DFT results

GGA-PBEsol gives hexagonal rhenium diboride a computed Eg of 0.00 eV.
optB88-vdW predicts that the (010) face of In₂BrI (Amm2, #38) (11.6 Å slab) has a computed Eg of 1.82 eV.
GGA-PBEsol gives Hf₂ZrTiO₈ (P4̄2m, #111) a computed Eg of 3.34 eV.
HSE06@PBE gives the (11-20) surface of MgGeN2 (P3m1) (4.8 Å film) a computed Eg of 2.03 eV. Experiment gives MgGeN2 (Pna21) a band gap of 4.28 eV (film, optical transmittance).